First-principles data

PbMg4Zn14Sn3Te2O32 (C2, monoclinic), lithium-for-zinc substitution by r2SCAN, against HSE06's band edges → deepest defect energy level (above the VBM or below the CBM, whichever is closer) 1.01 eV, acceptor level position above E_v 1.01 eV
Cs3InI4 (Im-3m, cubic), (1 1 0) facet, against: Si by band alignment in G0W0 (on r2SCAN's bands) (remark: about 0.9 eV less on a face of like energy; the crystal distorts in a learned potential) → G₀W₀ quasiparticle conduction-band discontinuity at the lowest-energy face with respect to Si 2.80 eV
Fe7Ni8Ge8 (F-43m, cubic), compare: mixture by LDA → V_0 (LDA) 13.60 Å³ per atom, LDA formation energy 0.036 eV/atom, largest atomic magnetic moment in the local density approximation 2.62 Bohr magnetons
cuprite (red copper oxide) by r2SCAN+U → net spin moment 0.00 μB/atom
Y2IrO6 (P42/mnm, tetragonal) by HSE06 → theoretical bandgap energy 1.78 eV
Sr2HfGeO6 (I4/m, tetragonal), (0 0 1) facet by band alignment (HSE06, as a correction to r2SCAN) (remark: from the mean of two faces 2.0 eV apart; about 1.9 eV more on a face of like energy) → valence-band discontinuity ΔE_v seen by holes from GaN (HSE06 hybrid functional) -0.57 eV, HSE06 limiting barrier height from GaN at the most stable surface -0.57 eV
Ga3BN4 (Cm, monoclinic) by r2SCAN+rVV10 → net spin moment 0.00 μB/atom
MgZn3S4 (P-43m, cubic), phosphorus-for-sulfur substitution by the study of a defect (r2SCAN+rVV10, along one configuration coordinate) → room-temperature spectral width of the acceptor emission 0.36 eV, HR factor of the defect 10.0
Ti6TlB11 (R-3m, rhombohedral) by PBEsol → ΔE_f -1.01 eV/atom
LiTlCd2Te4 (I-42m) by an optimally tuned hybrid (PBE-based) → short-range HFX fraction α_SR (tuned) 28.9 %, spatial spread of the Wannier orbital on which the hybrid functional is tuned 7.89 Å²
In4ZrSe2S6 (R3m, rhombohedral), silver interstitial by r2SCAN+rVV10 → ΔV on adding one Ag atom 17.8 Å3, change in the cell's net magnetic moment due to a single silver interstitial 0.00 Bohr magnetons
Cs8Hf2Zr2Ti11GeO35Te (P1, triclinic) by r²SCAN → atomic volume 18.1 Å³ per atom
LiSrAs (Pnma, orthorhombic) by DD-RSH-CAM with spin-orbit coupling → theoretical energy by which the lowest direct gap exceeds the band gap with the DD-RSH-CAM functional 0.00 eV
SbTe2 (P-3m1, trigonal) by r2SCAN+rVV10 → ρ 6.56 g/cm3, cohesive energy per atom 2.64 eV/atom, N(E_F) 0.678 per eV per atom
tripotassium orthovanadate (K3VO4) (P213, cubic) by r2SCAN+U → atomic volume 17.7 Å³ per atom [experiment: K3VO4 (I-42m): volume = 17.82 Å³/atom (diffraction)]
Y3CoSi5 (P-62m) by r2SCAN+rVV10 → ρ 4.87 g/cm3, E_hull (compound itself excluded from the hull) 196 meV atom⁻¹, cohesive energy per atom 5.26 eV/atom, N(E_F) 0.43 per eV per atom
ThNiAuGaAl (P4/nmm, tetragonal) by r²SCAN → ΔE_f -0.67 eV/atom
Zr2Si3Se (Cmcm, orthorhombic) by r²SCAN → shear modulus 84 GPa, Young's modulus 203 GPa
AgInSnSe2S2 (Imma, orthorhombic), neutral missing silver atom by r2SCAN+rVV10 → change in total supercell magnetisation on introducing a vacancy 0.00 Bohr magnetons
lithium tellurate (Li2TeO4) (Pbcn, orthorhombic), (1 1 0) facet by HSE06, as a correction to r2SCAN+rVV10 → IP_HSE06 8.24 eV, depth of the HSE06 conduction band edge below the vacuum level at the most stable surface 4.00 eV
TiNiSi-type LaPtSn (Pnma, orthorhombic), hydrogen interstitial by r²SCAN → binding energy for single-H insertion 0.40 eV, ΔV on adding one H atom 2.2 Å3, change in the cell's net magnetic moment due to a single hydrogen interstitial 0.00 Bohr magnetons
TiNb2Mo2Tc2 (I4/mmm, tetragonal) by r²SCAN → atomic volume 15.8 Å³ per atom
Sr2FeCrO5 (Pmc21, orthorhombic), element: O by r2SCAN+U → O vacancy formation energy E_vac at the surface 3.43 eV
CsNbSe2 (P63/mmc, hexagonal) by G0W0 with spin-orbit coupling → theoretical bandgap energy 0.58 eV
Ga3BAs4 (I-42m, tetragonal) by r²SCAN → atomic volume 20.1 Å³ per atom
IrCu3H6 (Im-3m, cubic) by r2SCAN+rVV10 → ρ 5.71 g/cm3, cohesive energy per atom 3.29 eV/atom
LiZnBeAlS4 (I-4, tetragonal) by r²SCAN → net spin moment 0.00 μB/atom
potassium metaphosphate (KPO3) (P213, cubic) by HSE06 → theoretical bandgap energy 6.94 eV
copper zinc tin sulphide (Cu2ZnSnS4) (I-42m, tetragonal), temperature: 300 by r²SCAN → r2SCAN-BTE phonon thermal conductivity at 300 K, maximised over all directions 10.02 W/(m·K), isotropic average of the lattice thermal conductivity tensor at 300 K without isotopic disorder (phonon Boltzmann equation, r2SCAN meta-GGA) 9.96 W/(m·K), four-phonon (4ph) share of scattering among the phonons responsible for heat transport at 300 K from the Peierls–Boltzmann equation in r2SCAN 18.5 %, phonon mean free path at 50% cumulative lattice thermal conductivity at 300 K (BTE, r2SCAN) 188.5 nm, lattice contribution to the thermal conductivity along a at 300 K (Boltzmann transport, r2SCAN functional) 10.02 W/(m·K), lattice thermal cond. κ_latt ∥ b (T = 300 K, r2SCAN, Boltzmann eq.) 10.02 W/(m·K) [experiment: thermal conductivity = 3 W/(m K) (300 K, measured total conductivity of a poor electrical conductor)]
Sr2La2Mg2TaSbO12 (R3) by HSE06 → atomic volume 12.6 Å³ per atom
SrIn2(P2S6)2 (P2, monoclinic) by HSE06 → theoretical bandgap energy 2.74 eV
La4InAlTiTa4O20 (P-1, triclinic), (0 0 1) facet by r²SCAN → E_surf 0.05 J/m^2